Computed values

Compound & Space group & Method & Volume [Å^3/atom] & experiment \\
\hline
Fr2YAgCl6 & Fm-3m & r2SCAN+rVV10 & 30.4 & - \\
As3Ni3Zr2 & Pnma & r2SCAN meta-GGA & 15.4 & - \\
Ag2Br6CeCs & R3 & r2SCAN+U & 33.8 & - \\
K2S6Tb2U & C2/m & r2SCAN+rVV10 & 28.1 & - \\
C7NbSc12 & R-3 & r2SCAN meta-GGA & 16.5 & - \\
In4Pd17Se4 & I4/m & r2SCAN meta-GGA & 16.8 & - \\
LiSr2TcH6 & P-3m1 & r2SCAN meta-GGA & 12.0 & - \\
La5Sb2Te2 & Cmce & r2SCAN+rVV10 & 32.6 & - \\
Na2FeOsO6 & C2/m & r2SCAN+U & 11.0 & - \\
Nd3VO4Se3 & Pm & r2SCAN meta-GGA & 19.3 & - \\
C7H9N2O4P & P-1 & r2SCAN+rVV10 & 9.5 & volume = 10.05 Å³/atom (298 K, diffraction) \\
KAgBaCl4 & P21/m & r2SCAN+rVV10 & 28.7 & - \\
PtY2Zn & Fm-3m & r2SCAN meta-GGA & 21.7 & - \\
Mg3MnN6Ta2 & C2/m & r2SCAN meta-GGA & 10.5 & - \\
Ir3La2PdSb4 & P-4m2 & r2SCAN meta-GGA & 22.2 & - \\
Ag3Zn4 & I4/mmm & r2SCAN meta-GGA & 15.4 & - \\